When MgSn (space group Pmmn) is calculated with DFT (PBEsol), the density of states within about 0.2 eV of the Fermi energy is 0.467 states/eV per atom.
We ran r2SCAN meta-GGA on the (001) Si surface (film thickness: 9.5 Å, termination: H) and found that its calculated Eg is 1.54 eV. Experimentally, bulk Si (Fd-3m) has a band gap of 1.1 eV (bulk).
When a neutral F interstitial in stishovite (SiO2) (space group P42/mnm) (24-atom cell, Si-rich) is calculated with DFT (PBEsol), the ΔEf is 5.33 eV.
When the (001) surface of Ru2GeSi (space group P21) (9.7 Å film) is calculated with r2SCAN meta-GGA, the electron work function is 4.58 eV.
When Ni5Te8 (space group P-3m1) is calculated with DFT (PBE), the lattice parameter along the a axis is 7.848 Å and the c lattice constant is 5.338 Å.
When cubic SrF2 (space group Fm-3m) is calculated with DFT (PBEsol), the heat of formation is -3.97 eV/atom. Measurements on SrF2 (Fm-3m) find a formation enthalpy of -1217.1 kJ/mol (cubic, 298 K).
When ordered Hf0.25Ti0.75O2 (space group Immm) is calculated with r2SCAN meta-GGA, the lattice parameter along the a axis is 6.050 Å, the lattice constant b is 6.561 Å and the c lattice constant is 6.613 Å.
We ran DFT (PBEsol) on silver-site cadmium (Cd_Ag) (site 1 of 2) in Ag4CuAl5 (space group P-6m2) (x_Cd = 8.33%) and found that its lattice parameter along the a axis is 2.906 Å, its c lattice constant is 21.70 Å, its avg. dopant–NN distance (12 neighbors) is 2.884 Å and its ΔV/V (per-atom volumes) is 1.101 %.
When ordered TaSn0.5Ge0.5O4 (space group I-4) is calculated with DFT (PBE), the heat of formation is -2.10 eV/atom.
When Ga3AsSbP (space group Cm) is calculated with PBE+D3, the mh* (harmonic average over directions) is 0.102 m_e.
When lithium-site lead (Pb_Li) in rock-salt LiH (1 out of 27) is calculated with WC (remark: doubtful), the net spin magnetic moment per cell is 0.000 μ_B and the maximum local spin moment is 0.000 μ_B.
When the (110) surface of cristobalite-like GeSe2 (space group I-42d) (8.1 Å film) is calculated with HSE06@PBE, the electron affinity (EA) is 4.30 eV.
We ran r2SCAN meta-GGA on the (100) MgCdZnO3 surface (space group P21/m) (film thickness 5.5 Å) and found that its avg. NN distance rNN is 2.012 Å, its vertical distance between the film's topmost and bottommost nuclei is 5.034 Å and its shortest interatomic distance is 1.916 Å.
We ran DFT (PBEsol) on a (001) film of MgO (about 10 Å thick, with Ni for the outermost Mg) and found that its total magnetic moment per atom is 0.34 μ_B/atom.
When the (110) surface of Ga2PAs (space group C2/m) (7.6 Å film) is calculated with SCAN, the electron work function is 5.30 eV.
We ran PBE+D3(BJ) on a free-standing 2D crystal of ordered Zn0.25Cd0.75Se (space group I-42m) (3 ML) and found that its mh* (harmonic average over directions) is 0.417 m_e.
We ran r2SCAN+rVV10 on the (11-20) ordered W0.5Mo0.5N surface (space group P3m1) (film thickness 4.4 Å) and found that its electron work function is 3.65 eV.
We ran SevenNet-0 (machine-learned potential) on β-TaNO (space group P21/c) and found that its average volume per atom is 10.9 Å³ per atom. As measured, it has a volume of 10.66 Å³/atom (diffraction).
When the (010) LiTaO3 surface (space group Cmcm) (film thickness 7.5 Å) is calculated with PET-OMat-S (machine-learned potential), the surface energy per unit area is 2.70 J/m2.
When a sheet of CdMnBr2Cl2 is calculated with DFT (PBEsol) (remark: doubtful), the mh* (harmonic average over directions) is 1.865 m_e.
When Cu substituting for Cd (site 2 of 2) in CdZn2S3 (space group P3m1) (1 in 6) is calculated with DFT (PBEsol), the lattice parameter along the a axis is 3.849 Å, the c lattice constant is 19.15 Å, the avg. dopant–NN distance (4 neighbors) is 2.259 Å and the ΔV/V (per-atom volumes) is -2.122 %.
We ran DFT (PBEsol) on the (001) Co surface (space group Fd-3m) (film thickness 6.0 Å) and found that its total magnetic moment per atom is 1.80 μ_B/atom.
We ran HSE06@PBE on the (11-20) ordered In0.5Al0.5N surface (space group R3m) (film thickness 5.0 Å) and found that its ionization potential (IP) is 5.77 eV.
When Pb3Se2Te (space group C2/m) is calculated with DFT (PBE), the lattice parameter along the a axis is 7.779 Å, the lattice constant b is 13.43 Å and the c lattice constant is 4.470 Å.
We ran DFT (PBEsol) on a neutral vacant tantalum site (Va_Ta) in ordered LiTa0.5Nb0.5O3 (space group R3) (40 atoms per supercell) and found that its mean outward displacement of first-shell atoms from the defect site is 0.301 Å and its largest displacement magnitude among host-lattice atoms is 0.633 Å.
When Li3NbS4 (space group P-43m) is calculated with DFT (PBEsol), the longitudinal wave speed cL in a polycrystal is 3.317 km s⁻¹, the aggregate shear-wave velocity VS is 1.867 km s⁻¹ and the elastic-constant Debye temperature TD is 204.8 K.
When a neutral vacant nitrogen site (Va_N) (site 1 of 4) in ordered Si0.5Ge1.5N2O (space group P1) (30 atoms per supercell) is calculated with DFT (PBEsol), the mean outward displacement of first-shell atoms from the defect site is -0.101 Å and the largest displacement magnitude among host-lattice atoms is 0.229 Å.
We ran DFT (PBE) on the neutral vacancy (Va_C) in bct C (space group I4/mmm) (32 atoms per supercell) and found that its maximum local spin moment is 0.316 μ_B.
When the (100) PbSrNb2O6 surface (space group I-42m) (film thickness 5.7 Å) is calculated with DFT (PBE), the surface energy per unit area is 0.81 J/m2.
When the (010) ordered W0.5Mo0.5 surface (space group Pmm2) (film thickness 20.0 Å) is calculated with DFT (PBE), the density of states within about 0.2 eV of the Fermi energy is 0.636 states/eV per atom.
We ran PBE+D3(BJ) on a neutral Cl interstitial in β-TiCl3 (space group P63/mcm) (24-atom cell) (remark: doubtful) and found that its density of states within about 0.4 eV of the Fermi energy is 0.342 states/eV per atom and its net spin magnetic moment per cell is 0.000 μ_B.
When neutral antisite mercury on the zinc sublattice (Hg_Zn) in ordered Hg0.5Zn0.5S (space group P3m1) (vs. pure elements, 36 atoms/cell) is calculated with MACE-MPA-0+D3(BJ) (machine-learned potential), the ΔEf is 1.23 eV.